Calculated properties

| Crystal | Symmetry | System | Method | Computed bandgap [eV] | measured |
|---|---|---|---|---|---|
| WMoN | C2/m | - | PBEsol+DMFT | 0.00 | - |
| Pb6SSe5 | C2/m | -1% isotropic strain within the (100) plane | HISS | 0.72 | - |
| cubic LAO | Pm-3m | - | PBEsol+D3(BJ) | 3.40 | LaAlO3 (perovskite): band gap 5.6 eV (d-state bandgap) |
| HfMoGe | Pnma | +3% biaxial strain in the (100) plane | HISS | 0.00 | - |
| Zr2CS (zirconium carbosulfide) | R3m | - | DFT (LDA) | 0.00 | Zr2CS (211 MAX phase, hexagonal, P63/mmc): band gap 0 eV (metallic, no gap) |
| YLuSi2O7 | C2 | - | DFT (LDA) | 4.70 | - |
| MoMnFeAl | P4mm | - | DFT-HSE06 | 0.00 | - |
| InGa2P2Sb | Cm | - | AM05 | 0.00 | - |
| MgLaAgP2 | P3m1 | cell parameters taken from MgLaAuP2 | mBJ | 1.20 | - |
| TaNb2Mo5 | I4/mmm | -1% isotropic strain within the (001) plane | DFT-HSE06 | 0.00 | - |
| W6RhNi | Pm-3 | - | r2SCAN+rVV10 | 0.00 | - |
| ordered RbAl0.25Ga0.75Si0.5Ge0.5 | Imm2 | +1.6% uniaxial strain parallel to [001] | DFT-HSE06 | 0.60 | - |
| ordered GaSe0.75S0.25 | P63mc | -2.4% isotropic strain within the (0001) plane | DD-r2SCANH | 2.55 | - |
| Lu6Pb3O2 | I4/mmm | - | DFT-HSE06 | 0.00 | - |
| NaScS2 | R-3m | - | Hartree-Fock | 9.55 | - |
| PbV2O6 | P-31m | - | DFT-r2SCAN | 0.36 | PbV2O6 (Pnma): band gap 2.6 eV |